We ran vdW-DF2 on hexagonal YGa2 in P6/mmm and found that its calculated VBM–CBM gap is 0.00 eV. As measured, it has a band gap of 0 eV (C32, a metal, no gap).
When orthorhombic Ag2S in Cmcm is calculated with WC, the calculated VBM–CBM gap is 0.94 eV. When Ag2S (P21/c) is measured, the band gap is 0.9 eV (300 K).
We ran DFT (PBE) on orthorhombic SnSi2O6 in C222 (uniaxial strain ε = +1.2% along [010]) and found that its calculated VBM–CBM gap is 3.47 eV.
We ran HSE06@PBE on monoclinic Al6AsP2Sb3 in Cm and found that its calculated VBM–CBM gap is 0.98 eV.
We ran DFT (PBE) on B2 RuAl in Pm-3m (biaxially strained by +2% in the (111) plane, cell otherwise fixed) and found that its calculated VBM–CBM gap is 0.00 eV. In experiments on unstrained RuAl (Pm-3m), the band gap is 0 eV (metallic, no gap).
When cubic V4Ni4SnSi3 in P-43m (uniaxial strain ε = -1.6% along [111]) is calculated with DFT (PBE), the calculated VBM–CBM gap is 0.00 eV.
When monoclinic TaPtS4 in P2/m is calculated with optB88-vdW, the calculated VBM–CBM gap is 0.00 eV.
When tetragonal BiAsO4 in P-4m2 (lattice parameters set to BiVO4 values) is calculated with WC, the calculated VBM–CBM gap is 0.00 eV.
We ran PBE+rVV10L on NiAs-type CrSb (uniaxial strain ε = +2% along [11-20]) and found that its calculated VBM–CBM gap is 0.00 eV. Experimentally, unstrained CrSb (P63/mmc) has a band gap of 0 eV (a metal, no gap).
We ran HSE06@PBE on orthorhombic GeO2 in Pccn and found that its calculated VBM–CBM gap is 5.20 eV. Experimentally, GeO2 (rutile, P42/mnm) has a band gap of 4.6 eV.
When rhombohedral TiIrO3 in R3c (under 5 GPa) is calculated with DFT (PBEsol), the calculated VBM–CBM gap is 0.00 eV.
When orthorhombic InS in Pnnm (under +4.5% shear between [100] and [001]) is calculated with GW (G₀W₀@PBE), the calculated VBM–CBM gap is 1.52 eV. When unstrained InS (orthorhombic, Pnnm) is measured, the band gap is 2.07 eV (4.2 K).